Computed values

DFT (PBEsol) gives SnSi3 (P-4m2) (-1% biaxial strain in the (110) plane) a strain energy per atom of 1.946 meV atom⁻¹ and a mean biaxial stress (tension positive) of -1.333 GPa.
DFT-LDA predicts that In2AlPAs2 (Cm, monoclinic) (at 1.5 gigapascals) has a largest In–ligand distance in the first coordination shell of 2.596 angstrom and a dilatation ΔV/V of -2.036 %.
DFT (PBE) gives FeCo2Pd (P4mm) (+1.2% biaxial strain in the (110) plane) a volume per atom of 12 Å³/atom.
PBE+D3(BJ) gives AlB2N3 (P63/mmc) (at 6 GPa) a calculated E_g (direct) of 1.817 eV.
r2SCAN meta-GGA gives TaNbO4 (Pmmm) (-1.2% uniaxial strain along [010]) a largest Ta–ligand distance in the first coordination shell of 2.064 angstrom and a mean strain normal to the load axis of 0.312 %.
rigid-ion Morse (force field) predicts that MgZn6O7 (C2/m) (remark: without LO-TO splitting) has a highest-frequency Γ mode without LO–TO splitting of 689 1/cm.
PBE+U predicts that corundum-type V2O3 (R-3c) (spins ferromagnetic) (remark: doubtful: it relaxed to a cell whose proportions differ from the given one's by over 8%) has a volume per atom of 11 Å³/atom. In the lab, V2O3 (R-3c) shows a volume of 9.86 Å³/atom (diffraction).
DFT (PBEsol) predicts that AuCd intermetallic (P-6m2, hexagonal) (remark: doubtful) has an average Fermi velocity of 11.64 10⁵ m/s.